Formula  Space group  Case  Theory  Remark  Result  experiment
Ruddlesden-Popper SnSr2O4  I4/mmm  +2% (001) biaxial strain  rigid-ion Morse (force field)  -  V/N 15.4 Å³ per atom  -
HgPSe2S  -  sheet  HSE06@PBE  -  IP 6.30 eV  -
cubic perovskite RuSrO3  -  at 12 gigapascals  PBE  not the ground state  V/N 11.7 Å³ per atom  RuSrO3 (Pnma) at ambient pressure: volume = 12.08 Å³/atom (diffraction)
TiZrHfN3  P3m1  -  AM05  doubtful: it includes the strain energy of another functional's geometry  formation energy -2.03 eV atom⁻¹  -
CrAgRb2F6  Fm-3m  -  r2SCAN  -  largest local magnetic moment (spin contribution) 2.855 Bohr magnetons  -
ordered Sn0.25Si0.25Ge0.5  Pm  [001], [010] shear strain component = +4.5%  PBE  -  calculated VBM–CBM gap 0.00 eV  -
ZnSiN2  P-6m2  -  PBE  -  near-Fermi-level density of states (DOS, window half-width ≈ 0.2 eV) 0.383 states/eV per atom  -
HfNbSi2C4  P3m1  +1.5% uniaxial strain along [0001]  PET-MAD-S 1.6 (machine-learned potential)  -  V/N 12.8 Å³ per atom  -
pyrochlore Ir2Nd2O7  -  +4.5% (001) biaxial strain  SevenNet-l3i5 (machine-learned potential)  -  ΔE vs. the undeformed cell 42.53 meV/atom; half-trace of the in-plane stress tensor (compression negative) 11.48 GPa  -
Zr2HfSe6  I4/mmm  -  MACE-MPA-0 (machine-learned potential)  -  stiffness matrix element C11 82.47 GPa; stiffness matrix element C12 93.72 GPa; stiffness matrix element C13 61.91 GPa; stiffness matrix element C33 112.7 GPa; stiffness matrix element C44 -5.09 GPa  -
Si2GeO6  C2  +3% biaxial strain in the (001) plane, other dimensions held  PBE  -  electron band mass 0.55 m_0  -
SnCdTeSe  C2  -  PBE  -  bulk modulus B_0 33 GPa  -